Computed values

Q: What does PBEsol give for rhombohedral Mg4CePtAg2 (R-3m, rhombohedral) (uniaxial strain ε = -1% along [11-20])?
A: The spin polarization near the Fermi level is 63.14 %, the maximum local spin moment is 0.785 Bohr magnetons, the strain energy Es is 0.406 meV/atom and the σ (uniaxial, tension positive) is -0.558 GPa.

Q: What does LDA give for orthorhombic HfVO4 (Pmc21, orthorhombic) (uniaxial strain ε = +0.5% along [001]) (remark: doubtful)?
A: The spin polarization near the Fermi level is 47.06 %.

Q: What does PBEsol give for trigonal TiVCSn (P3m1, trigonal) (lattice parameters set to GeVCSn values) (remark: doubtful)?
A: The spin polarization near the Fermi level is -7.44 % and the maximum local spin moment is 1.055 Bohr magnetons.

Task: estimate the PBEsol result for rhombohedral LiFe6SnGe3 (R3m, rhombohedral) (-2.4% (0001) biaxial strain, out-of-plane dimension fixed).
Answer: spin polarization near the Fermi level -55.50 %, strain energy Es 18.92 meV/atom and average in-plane stress (tensile positive) -10.96 GPa

Task: estimate the PBEsol result for MgMn6Ga6 (P6/mmm) (remark: doubtful).
Answer: spin polarization near the Fermi level 22.99 % and maximum local spin moment 1.633 Bohr magnetons

Task: estimate the PBE result for cubic Fe4As (P-43m, cubic).
Answer: spin polarization near the Fermi level -37.76 % and maximum local spin moment 2.254 Bohr magnetons

Task: estimate the PBE result for trigonal VSnS3Se (P3m1, trigonal).
Answer: spin polarization near the Fermi level 87.77 % and maximum local spin moment 1.481 Bohr magnetons

Task: estimate the PBEsol result for rhombohedral Li4MnCo3O8 (R-3m, rhombohedral) (remark: doubtful: the average over energy may be far from the value at the Fermi level itself, and can even change the other way).
Answer: spin polarization near the Fermi level -62.65 %

Q: What does PBEsol give for cubic Ba2SrIrO6 (Fm-3m, cubic) (remark: not the ground state)?
A: The spin polarization near the Fermi level is 28.01 % and the maximum local spin moment is 1.369 Bohr magnetons.

In experiments on ZrFe2 (Fd-3m), the ordered moment is 1.56 μB (MgCu2 type, for Fe).
Q: What does PBEsol give for C15 ZrFe2?
A: The spin polarization near the Fermi level is -15.31 % and the maximum local spin moment is 1.816 Bohr magnetons.

Q: What does PBEsol give for Fe3CoNi (Fmm2)?
A: The spin polarization near the Fermi level is -40.63 % and the maximum local spin moment is 2.547 Bohr magnetons.

Q: What does PBEsol give for Mg4OsN4 (P-43m)?
A: The spin polarization near the Fermi level is -17.44 % and the maximum local spin moment is 0.656 Bohr magnetons.

Task: estimate the PBEsol result for orthorhombic Li2NiCuO4 (Imma, orthorhombic) (remark: doubtful).
Answer: spin polarization near the Fermi level 36.70 %

Task: estimate the PBEsol result for Ba2NiMoSe6 (Fm-3m) (at 3 GPa) (remark: doubtful).
Answer: spin polarization near the Fermi level 18.02 % and maximum local spin moment 0.767 Bohr magnetons

In the lab, unstrained Ba2CoMoO6 (Fm-3m) shows an ordered moment of 2 μB (for Co, 4 K, neutron diffraction).
Task: estimate the r2SCAN result for cubic Ba2CoMoO6 (Fm-3m, cubic) (+1% biaxial strain parallel to (001)).
Answer: spin polarization near the Fermi level -100 % and maximum local spin moment 2.724 Bohr magnetons

Q: What does PBEsol give for SrCoOTe (Cmcm) (remark: doubtful)?
A: The spin polarization near the Fermi level is -49.37 %.

Task: estimate the PBE result for Pb2RuSnO6 (P4/mmm).
Answer: spin polarization near the Fermi level 6.75 %

Task: estimate the PBEsol result for MnFePd6 (Fm-3m) (remark: doubtful).
Answer: spin polarization near the Fermi level -23.21 %

Q: What does PBEsol give for C15b MgGdNi4?
A: The spin polarization near the Fermi level is 4.08 % and the maximum local spin moment is 6.807 Bohr magnetons.

Task: estimate the optB88-vdW result for tetragonal KCuCrN2 (P-4m2, tetragonal) (lattice parameters set to KCuWN2 values).
Answer: spin polarization near the Fermi level 99.74 % and maximum local spin moment 2.226 Bohr magnetons

Q: What does PBE give for a free-standing 2D crystal of VSe2 (biaxial strain ε∥ = +1.6%) (remark: not the ground state)?
A: The spin polarization near the Fermi level is -4.29 %, the maximum local spin moment is 0.780 Bohr magnetons, the strain energy Es is 2.855 meV/atom and the mean in-plane 2D stress (positive = tensile) is 1.035 N/m.

Task: estimate the PBEsol result for cubic MnPtNi6 (Fm-3m, cubic) (uniaxial strain ε = +1.5% along [001]) (remark: doubtful).
Answer: spin polarization near the Fermi level -47.28 %

Q: What does PBEsol give for orthorhombic HfVTi2O8 (Cmm2, orthorhombic) (remark: doubtful)?
A: The spin polarization near the Fermi level is 93.22 %.

Task: estimate the PBEsol result for MnFeCo (I4mm) (+2% uniaxial strain along [100]) (remark: doubtful).
Answer: spin polarization near the Fermi level 46.27 %

Q: What does PBE give for tetragonal HfVN2 (P4/mmm, tetragonal) (remark: doubtful)?
A: The spin polarization near the Fermi level is 51.16 % and the maximum local spin moment is 1.252 Bohr magnetons.

Q: What does PBEsol give for orthorhombic InGa2TiSb4 (Pmm2, orthorhombic)?
A: The spin polarization near the Fermi level is 85.76 % and the maximum local spin moment is 0.725 Bohr magnetons.

Q: What does PBE give for orthorhombic VTaO4 (Cmmm, orthorhombic) (uniaxial strain ε = +1.2% along [001])?
A: The spin polarization near the Fermi level is 97.04 %, the maximum local spin moment is 1.776 Bohr magnetons, the strain energy Es is 1.727 meV/atom and the σ (uniaxial, tension positive) is 3.435 GPa.

Task: estimate the PBEsol result for tetragonal MnAlSn (P4/nmm, tetragonal) (remark: doubtful).
Answer: spin polarization near the Fermi level -28.54 %

Task: estimate the PBEsol result for a free-standing 2D crystal of VSnSe4 (-0.5% in-plane uniaxial strain perpendicular to the shortest lattice vector) (remark: doubtful).
Answer: spin polarization near the Fermi level 51.71 % and maximum local spin moment 0.850 Bohr magnetons

Task: estimate the LDA result for tetragonal YBaCuFeO5 (P4mm, tetragonal) (uniaxial strain ε = +1.5% along [001]).
Answer: spin polarization near the Fermi level -24.98 %, maximum local spin moment 3.170 Bohr magnetons, strain energy Es 0.742 meV/atom and σ (uniaxial, tension positive) 1.617 GPa

Q: What does PBEsol give for rhombohedral Hf2Nb2CrN5 (R3m, rhombohedral) (-3% biaxial strain parallel to (0001)) (remark: doubtful)?
A: The spin polarization near the Fermi level is -2.64 %.

Q: What does PBEsol give for Fe3CoPdAu (Amm2) (remark: doubtful)?
A: The spin polarization near the Fermi level is -54.26 %.